DFT results

monoclinic In3Al2PSb4 (space group C2, No. 5), (001) biaxial strain, ε = -3%
functional: r²SCAN
orientationally averaged effective hole mass (harmonic average): 0.169 m₀
strain energy per atom: 16.80 meV per atom
average in-plane stress (tensile positive): -2.995 GPa

tetragonal LaAgOSe (space group P4/nmm, No. 129)
functional: PBEsol
orientationally averaged effective hole mass (harmonic average): 0.430 m₀

monoclinic CaS2O5 (space group C2/c, No. 15), at the lattice parameters of CaSe2O5
functional: PBEsol
orientationally averaged effective hole mass (harmonic average): 4.122 m₀

C16H4F6N2S2 (space group P-1)
functional: r²SCAN
remark: doubtful
orientationally averaged effective hole mass (harmonic average): 5.540 m₀

orthorhombic PbCd2STe2 (space group Imm2, No. 44)
functional: mBEEF
orientationally averaged effective hole mass (harmonic average): 0.796 m₀

rhombohedral rubidium dibromoiodide (RbIBr2) (space group R-3m, No. 166), at the lattice parameters of KIBr2
functional: r²SCAN
orientationally averaged effective hole mass (harmonic average): 1.736 m₀

tetragonal bismuth oxyselenide (Bi2O2Se) (space group I4/mmm, No. 139), +2.25% [001]/[100] shear strain
functional: LAK
remark: doubtful
orientationally averaged effective hole mass (harmonic average): 0.573 m₀
experiment: unstrained Bi2O2Se (I4/mmm): hole mass 2.41 m_e (single crystal, longitudinal, ARPES)

Y2CuAgSe4 (space group Pm), -1.2% biaxial strain in the (001) plane
functional: PBEsol
orientationally averaged effective hole mass (harmonic average): 0.327 m₀
strain energy per atom: 2.449 meV per atom
average in-plane stress (tensile positive): -1.336 GPa

B8 barium monoxide, under 4 GPa pressure
functional: TASK
remark: doubtful
orientationally averaged effective hole mass (harmonic average): 0.946 m₀

orthorhombic dicalcium aluminate (Ca2Al2O5) (space group Immm, No. 71), at the lattice parameters of Sr2Al2O5
functional: LDA
orientationally averaged effective hole mass (harmonic average): 1.651 m₀

orthorhombic CaN6 (space group Fddd, No. 70), (100) biaxial strain, ε = -3.6%
functional: SCAN
remark: doubtful
orientationally averaged effective hole mass (harmonic average): 3.535 m₀

Cd4Be3S6Se (space group R3m)
functional: PBEsol
orientationally averaged effective hole mass (harmonic average): 0.511 m₀